Computed values

When Sn2GeSi5 (Cmm2, No. 35) is calculated with GFN1-xTB (tight binding) (remark: without LO-TO splitting), the highest optical phonon frequency at Γ is 468 cm-1.

We ran PBE on Ba3HfTi2O9 (Amm2) (+1% uniaxial strain along [001]) and found that its cell volume per atom is 14 Å3/atom.

When AlBNP (P-6m2) (+4.5% shear strain between [1-100] and [11-20]) is calculated with LDA, the lowest zone-centre optic mode frequency (negative when imaginary) is 47.14 cm-1.

When a freestanding sheet of indium monoselenide (InSe) is calculated with WC, the lowest zone-centre optic mode frequency (negative when imaginary) is 34.65 cm-1.

We ran PBEsol on CrTiCN (R3m, No. 160) (biaxially strained by +1% in the (0001) plane) (remark: not the ground state) and found that its lattice parameter along the a axis is 2.989 Å, its cell length c is 14.08 Å, its calculated density is 5.757 g/cc, its average nearest-neighbor distance is 2.057 Å, its shortest N–neighbor distance in the first coordination shell is 2.091 Å and its maximum first-shell N–neighbour separation r_max is 2.105 Å.

When ZrCuAl4 (Cmme, No. 67) is calculated with PET-MAD-S 1.6 (machine-learned potential) (remark: without LO-TO splitting), the highest optical phonon frequency at Γ is 362 cm-1.

When Zr5C2N3 (R-3m, No. 166) is calculated with PET-OMat-S (machine-learned potential), the lowest zone-centre optic mode frequency (negative when imaginary) is 96.65 cm-1.

When AgCu5Cl6 (P3m1, No. 156) is calculated with GFN1-xTB (tight binding), the CBM effective mass is 0.51 m0.

We ran SevenNet-l3i5 (machine-learned potential) on KLaHfTiO6 (F-43m) (at 12 GPa) and found that its cell volume per atom is 12 Å3/atom.

When Fe4Co (R-3m, No. 166) is calculated with PBEsol (remark: doubtful), the N(E) within ~0.2 eV of EF is 1.655 states/eV per atom.

We ran PBE on antiperovskite La3PbC and found that its N(E) within ~0.2 eV of EF is 0.538 states/eV per atom, its arithmetic mean of the Voigt and Reuss shear moduli is 38.91 GPa, its isotropic Young's modulus in the Voigt–Reuss–Hill (VRH) scheme is 96.08 GPa, its elastic stiffness c11 is 119.9 GPa, its elastic stiffness c12 is 30.59 GPa and its elastic stiffness c44 is 35.48 GPa.

We ran PBEsol on CuAl2Se4 (Fd-3m, No. 227) and found that its theoretical band-gap energy is 0.0 eV.

We ran Stillinger-Weber (force field) on CdZn3Se4 (P-43m) (+1.6% biaxial strain in the (001) plane) and found that its strain energy per atom is 3.736 meV/atom and its half-trace of the in-plane stress tensor (compression negative) is 1.548 GPa.

We ran PBE on MgCdSSe (P3m1, No. 156) and found that its cell volume per atom is 26 Å3/atom.

When Ga3AlP4 (Amm2) (+1.5% biaxial strain in the (001) plane) is calculated with PBEsol, the maximum first-shell Al–neighbour separation r_max is 2.374 Å and the strain perpendicular to the (001) plane is -1.410 %.

When Ga2AlAs2Sb (Cm, No. 8) is calculated with PET-MAD-S 1.6 (machine-learned potential) (remark: without LO-TO splitting), the highest optical phonon frequency at Γ is 365 cm-1.

When Li2PdS2 (Immm) is calculated with r2SCAN, the lowest zone-centre optic mode frequency (negative when imaginary) is 87.78 cm-1.

We ran HSE06 on HfTiZr2O8 (P-42m, No. 111) ([001] axis strained by +3%, remaining dimensions unchanged) and found that its theoretical band-gap energy is 5.0 eV.

We ran r²SCAN+rVV10 on TiWS2Te2 (P-6m2) (at 1 GPa) and found that its theoretical band-gap energy is 0.0 eV.

We ran MS2 on a freestanding sheet of WReS2Se2 and found that its N(E) within ~0.2 eV of EF is 0.470 states/eV per atom.

We ran PBE+D3(BJ) on Mo4Se7Te (Pm, No. 6) (biaxially strained by +4.5% in the (001) plane) and found that its lattice parameter along the a axis is 5.970 Å, its b-axis length is 3.450 Å, its cell length c is 12.64 Å, its calculated density is 6.789 g/cc, its average nearest-neighbor distance is 2.572 Å and its shortest Se–neighbor distance in the first coordination shell is 2.550 Å.

When Rb2CaH4 (I4/mmm) is calculated with r2SCAN, the cell volume per atom is 21 Å3/atom. When it is measured, the volume is 21.57 Å³/atom (diffraction).

We ran PBE on LuVHg (Fmm2, No. 42) (remark: doubtful: it includes the strain energy of another functional's geometry) and found that its E_form is 0.1 eV/atom.

When Sr4AlGa3Si4H4 (P3m1) is calculated with r2SCAN, the cell volume per atom is 19 Å3/atom.

We ran PBE on wurtzite indium antimonide (P63mc, No. 186) and found that its cell volume per atom is 36 Å3/atom. In the lab, InSb (F-43m) shows a volume of 34.12 Å³/atom (diffraction).

We ran GFN1-xTB (tight binding) on Sn2Si3Ge5 (C2) (-2% uniaxial strain along [100]) and found that its strain energy per atom is 2.489 meV/atom and its axial stress under uniaxial loading (tensile positive) is -1.585 GPa.

We ran PBE on titanium monosilicide (TiSi) (Cmmm, No. 65) (remark: without LO-TO splitting) and found that its highest optical phonon frequency at Γ is 352 cm-1.

We ran PBE on YPb2TaO6 (Pmm2, No. 25) and found that its orientationally averaged effective hole mass (harmonic average) is 0.733 m0.

We ran PBE on GeBi2Se2Te2 (I-4m2, No. 119) and found that its cell volume per atom is 32 Å3/atom.

When HfMo (Pm-3m) is calculated with PBEsol, the N(E) within ~0.2 eV of EF is 1.728 states/eV per atom and the mean Fermi velocity ⟨vF⟩ is 4.451 10⁵ m/s.

We ran PET-MAD-S 1.6+D3(BJ) (machine-learned potential) on CaHgF2I2 (R-3m, No. 166) (remark: without LO-TO splitting) and found that its highest optical phonon frequency at Γ is 450 cm-1.

When Hf2VN3 (P-3m1, No. 164) (biaxially strained by -1.2% in the (11-20) plane) is calculated with r2SCAN, the cell volume per atom is 11 Å3/atom.